At the MACE-MPA-0 (machine-learned potential) level, Sc2CO (R-3m) (under biaxial strain of +0.8% in the (0001) plane) shows an atomic volume of 12 Å³ per atom.
According to r2SCAN, Ba2LaNbO6 (barium lanthanum niobium oxide) (C2/m) (under biaxial strain of +1.5% in the (010) plane) has an effective mass of electrons of 0.82 m₀.
According to PBE, Y2Sc2InN5 (yttrium scandium indium nitride) (I4mm) (under biaxial strain of -2% in the (001) plane) has a strain energy E_s of 10.00 meV atom⁻¹ and an average in-plane stress (tensile positive) of -6.065 GPa.
According to optB88-vdW+U, Ta3VS10 (tantalum vanadium sulfide) (Pm) has a calculated E_g (direct) of 1.140 eV.
According to PBEsol, intermetallic MnNi2Al (Fm-3m) has an a-axis length of 5.711 angstrom, a crystal density of 7.105 g cm⁻³ and an average nearest-neighbor distance ⟨d_NN⟩ of 2.473 angstrom. Experiment gives MnNi2Al (Fm-3m) a = 5.818 Å (powder, X-ray diffraction).
According to PBEsol, KLiMoCl6 (potassium lithium molybdenum chloride) (F-43m) has a calculated band gap E_g of 0.0 eV.
According to PBE, TbNi3Sn2 (P-62m) has a ΔE_f of -0.4 eV atom⁻¹.
At the PBEsol level, tantala (Pmmn) shows an a-axis length of 3.845 angstrom, a unit-cell parameter b of 13.02 angstrom, a unit-cell parameter c of 3.867 angstrom, a crystal density of 7.584 g cm⁻³ and an average nearest-neighbor distance ⟨d_NN⟩ of 1.930 angstrom. When Ta2O5 (rhombic) is measured, the density is 8.2 g/cm³.
According to HSEsol, ordered Si0.125Ge0.875 (Pmm2) (strained +2.25% in shear between [100] and [010]) has a calculated E_g (direct) of 0.592 eV.
According to LDA, FeSe (P4/nmm) (remark: doubtful) has an electronic DOS in a window of about ±0.2 eV centered on the Fermi energy of 0.722 states/eV per atom, a mean Fermi speed of 2.640 10⁵ m/s and a structural energy difference relative to the P63/mmc form of -130.6 meV atom⁻¹.
According to PBEsol+D3(BJ), intermetallic AgIn4AuSn4 (C2) (under biaxial strain of +2.4% in the (010) plane) has a calculated band gap E_g of 0.0 eV.
At the r2SCAN level, intermetallic Ir2NiCu (P-6m2) shows a calculated band gap E_g of 0.0 eV.
At the r2SCAN+rVV10 level, ordered Sc0.5Al0.5N (I-42d) shows a structural energy difference relative to the P-6m2 form of -26.51 meV atom⁻¹.
According to rev-vdW-DF2, ordered W0.75Mo0.25Te2 (P-6m2) (+2.4% [11-20] uniaxial strain, lateral dimensions fixed) has an average nearest-neighbor distance ⟨d_NN⟩ of 2.734 angstrom, a min. W–1NN distance of 2.735 angstrom and a distance from tungsten to the furthest atom in its first coordination sphere of 2.750 angstrom.
According to SevenNet-0 (machine-learned potential), Mn5Pt2Pd3 (P2/m) (+3.6% biaxial strain in the (010) plane) has a strain energy E_s of 16.30 meV atom⁻¹ and an average in-plane stress (tensile positive) of 5.262 GPa.
According to PBEsol, HfTiSiGe (Pmm2) (under an applied pressure of 2 GPa) has an electronic DOS in a window of about ±0.2 eV centered on the Fermi energy of 0.523 states/eV per atom.